Calculations on trigonal barium nickel tantalate (space group P-3m1, trigonal) with r²SCAN+U yield a shear modulus of 87 GPa and a Young's modulus of 219 GPa. With r²SCAN, we obtain for cubic magnesium indium sulfide (space group Fd-3m, cubic) a shear modulus of 28 GPa and a Young's modulus of 73 GPa. Calculations on monoclinic AlMn6Si (space group C2/m, monoclinic) with r²SCAN yield a shear modulus of 66 GPa and a Young's modulus of 160 GPa. Calculations on orthorhombic BiY5Te4 (space group Immm, orthorhombic) with r²SCAN+rVV10 yield a shear modulus of 29 GPa and a Young's modulus of 77 GPa. With r²SCAN, we obtain for LiMn2Al8 (space group Cm) a shear modulus of 57 GPa and a Young's modulus of 140 GPa. With r²SCAN, we obtain for orthorhombic AlNd3O6 (space group Cmc21, orthorhombic) a shear modulus of 58.9 GPa and a Young's modulus of 155 GPa. With r²SCAN, we obtain for orthorhombic InCu2S3 (space group Fdd2, orthorhombic) a shear modulus of 26 GPa and a Young's modulus of 70 GPa. Calculations on orthorhombic strontium zirconium selenide (space group Pnma, orthorhombic) with r²SCAN yield a shear modulus of 28 GPa and a Young's modulus of 70 GPa. Calculations on trigonal CrLaTeO6 (space group P-31c, trigonal) with r²SCAN yield a shear modulus of 59 GPa and a Young's modulus of 157 GPa. With r²SCAN, we obtain for cubic Fe21Mn2B6 (space group Fm-3m, cubic) a shear modulus of 82 GPa and a Young's modulus of 210 GPa. Calculations on rhombohedral Mg2P2Se6 (space group R-3, rhombohedral) with r²SCAN+rVV10 yield a shear modulus of 18 GPa and a Young's modulus of 45 GPa. With r²SCAN, we obtain for tetragonal Mg4CuO5 (space group I4/mmm, tetragonal) a shear modulus of 115 GPa and a Young's modulus of 283 GPa. With r²SCAN+rVV10, we obtain for Hf5ZnSb3 (space group P63/mcm) a shear modulus of 78 GPa and a Young's modulus of 196 GPa. With r²SCAN+U, we obtain for Tb3CuO6 (space group P-1) a shear modulus of 65 GPa and a Young's modulus of 171 GPa. Calculations on rhombohedral MoCu6O8 (space group R-3, rhombohedral) with r²SCAN+U yield a shear modulus of 40 GPa and a Young's modulus of 111 GPa. With r²SCAN, we obtain for orthorhombic manganese monoboride (space group Cmcm, orthorhombic) a shear modulus of 197 GPa and a Young's modulus of 470 GPa. Calculations on hexagonal Cu4Zr3Si2 (space group P-62m, hexagonal) with r²SCAN yield a shear modulus of 84 GPa and a Young's modulus of 213 GPa. With r²SCAN, we obtain for hexagonal ordered ScSb0.5P0.5 (space group P63/mmc, hexagonal) a shear modulus of 51 GPa and a Young's modulus of 128 GPa. With r²SCAN+U, we obtain for yavapaiite-type BaGe(PO4)2 (space group C2/m) a shear modulus of 54 GPa and a Young's modulus of 133 GPa. With r²SCAN, we obtain for tetragonal ordered Cd0.5Zn0.5SnSb2 (space group I-4, tetragonal) a shear modulus of 23 GPa and a Young's modulus of 59 GPa. With r²SCAN, we obtain for AlV4C3 MAX phase a shear modulus of 178 GPa and a Young's modulus of 425 GPa. With r²SCAN, we obtain for orthorhombic ZnCaO2 (space group Pna21, orthorhombic) a shear modulus of 20 GPa and a Young's modulus of 56 GPa. Calculations on rhombohedral Ga3MnMg2 (space group R-3m, rhombohedral) with r²SCAN yield a shear modulus of 44 GPa and a Young's modulus of 108 GPa. Calculations on tetragonal SnMgK2Te4 (space group I-42m, tetragonal) with r²SCAN+rVV10 yield a shear modulus of 13 GPa and a Young's modulus of 33 GPa. Calculations on Y3Te2Se2 (space group C2/m) with r²SCAN+rVV10 yield a shear modulus of 31 GPa and a Young's modulus of 77 GPa. With r²SCAN+rVV10, we obtain for trigonal Sn2Sb2Te5 (space group P-3m1, trigonal) a shear modulus of 24 GPa and a Young's modulus of 58 GPa. With r²SCAN, we obtain for tetragonal TiMg2Sc2 (space group I4/mmm, tetragonal) a shear modulus of 33 GPa and a Young's modulus of 81 GPa. With GGA-PBEsol, we obtain for rhombohedral AlZn3Zr2 (space group R-3m, rhombohedral) a shear modulus of 72 GPa and a Young's modulus of 180 GPa. Calculations on HgCrTeO6 (space group C2/c) with r²SCAN yield a shear modulus of 37 GPa and a Young's modulus of 94 GPa. With r²SCAN+U, we obtain for PdMoO4 (space group P-1) a shear modulus of 44 GPa and a Young's modulus of 116 GPa. Calculations on B27 titanium monosilicide with r²SCAN yield a shear modulus of 106 GPa and a Young's modulus of 259 GPa. Experimentally, TiSi (Pnma) has a Young's modulus of 255 GPa (polycrystal, nanoindentation at 50 mN). Calculations on Ho4GaS3 (space group Pm-3m) with r²SCAN yield a shear modulus of 59 GPa and a Young's modulus of 146 GPa.